Calculated properties

DFT-r2SCAN predicts that Zn2C (Fm-3m) has a volume per atom of 11.5 Å^3/atom. rev-vdW-DF2 gives zinc-blende InN an aggregate shear-wave velocity VS of 2.722 km s⁻¹ and a Debye temperature ΘD from the average sound velocity of 359.0 K. Experiment gives InN (P63mc) a Debye temperature of 660 K (298 K). revTPSS gives Pd4GeSi (Pmmn) an electronic density of states near the Fermi level (within about 0.4 eV) of 0.450 states/eV per atom. DFT (LDA) predicts that cubic LaH2 has a volume per atom of 14.3 Å^3/atom. Experimentally, it has a volume of 15.00 Å³/atom (diffraction).